We ran MS2 on BiISr2 in #166 and found that its calculated bandgap energy is 1.15 eV.
When Ti2Tl in #139 is calculated with r2SCAN meta-GGA, the calculated bandgap energy is 0.00 eV.
When GaAlN2 in I-42d (-2.25% biaxial strain in the (001) plane, other dimensions held) is calculated with WC, the calculated bandgap energy is 3.27 eV.
We ran HISS on AlV2 in #63 (+3% biaxial strain in the (010) plane) and found that its calculated bandgap energy is 0.00 eV.
We ran HSE06 hybrid DFT on BeSb2Si in #122 and found that its calculated bandgap energy is 0.95 eV.
When AcBLi2S2Se2 in #42 is calculated with AK13, the calculated bandgap energy is 2.98 eV.
When WPdPt in Cmcm is calculated with PBEsol+DMFT, the calculated bandgap energy is 0.00 eV.
We ran r2SCAN+D3(BJ) on LiScZnZr in #99 and found that its calculated bandgap energy is 0.00 eV.
When Cd2Pb2SSe3 in #6 (+2.4% shear strain between [001] and [010]) is calculated with HSE06 hybrid DFT, the calculated bandgap energy is 0.99 eV.
When Ag2CoSnTe4 in #121 is calculated with HSE06 hybrid DFT (remark: not the ground state; doubtful), the calculated bandgap energy is 0.25 eV.
We ran HSE06+D3(BJ) on TiSn2S3Se3 in P3m1 (on the lattice of ZrSn2S3Se3) and found that its calculated bandgap energy is 1.06 eV.
We ran DFT-LDA on Cd4MgSe4Te in #44 and found that its calculated bandgap energy is 0.50 eV.
We ran r2SCAN meta-GGA on Li2ScO6Cl in R-3 and found that its calculated bandgap energy is 2.03 eV.
We ran HSE06 hybrid DFT on Ga5P4Sb in I-4m2 and found that its calculated bandgap energy is 1.47 eV.
We ran HISS on In3NPSb in #156 and found that its calculated bandgap energy is 0.00 eV.
We ran DFT (PBEsol) on LuPd4In in F-43m and found that its calculated bandgap energy is 0.00 eV.
When Fe4Al3 in I4/mmm (+3% uniaxial strain along [001]) is calculated with v2-sregTM, the calculated bandgap energy is 0.00 eV.
When Sr4As2ClBr in P2/m is calculated with HSE06 hybrid DFT, the calculated bandgap energy is 2.05 eV.
We ran RS-DDH on Br6K3La in #12 and found that its calculated bandgap energy is 7.15 eV.
We ran HSE06 hybrid DFT on AuAlS2 in R-3m and found that its calculated bandgap energy is 2.48 eV.
We ran HSE06 hybrid DFT on ilmenite-type ZnSiO3 in R-3 and found that its calculated bandgap energy is 5.93 eV.
We ran SOGGA11-X on Zn2CdTe3 in Cmc21 and found that its calculated bandgap energy is 3.51 eV.
When rutile tin dioxide is calculated with r2SCAN meta-GGA, the calculated bandgap energy is 1.77 eV. Experiment gives SnO2 (P42/mnm) a band gap of 3.6 eV (300 K, optical).
When In3GaAlN5 in R3m (+3% biaxial strain in the (10-10) plane, other dimensions held) is calculated with vdW-DF3-opt2, the calculated bandgap energy is 0.00 eV.